Simulation summary

MACE-MPA-0 (machine-learned potential) predicts that ZnMgGe2O6 (C2/c, #15) has a volume per atom of 12.1 Å³/atom.

SevenNet-l3i5 (machine-learned potential) gives SnAl3Li4Sr4 (P3m1, #156) a volume per atom of 28.3 Å³/atom.

DFT (LDA) gives InAlCu2Se4 (I-4, #82) a volume per atom of 22.2 Å³/atom.

DFT-PBEsol predicts that fluorite-type Al2Pt has a volume per atom of 17.1 Å³/atom. When it is measured, the volume is 17.20 Å³/atom (diffraction).

DFT-PBE predicts that Zn2MgO3 (Cm, #8) has a volume per atom of 12.3 Å³/atom.

DFT-PBEsol gives PdSeS (Pca21, #29) (remark: doubtful: it relaxed to a cell whose proportions differ from the given one's by over 8%) a volume per atom of 20.0 Å³/atom.

GFN1-xTB (tight binding) predicts that AgI (F-43m, #216) has a volume per atom of 36.0 Å³/atom. In experiments on AgI (F-43m), the volume is 34.31 Å³/atom (diffraction).

PET-OMat-S (machine-learned potential) gives Pt4GeSi3 (Pm, #6) a volume per atom of 15.7 Å³/atom.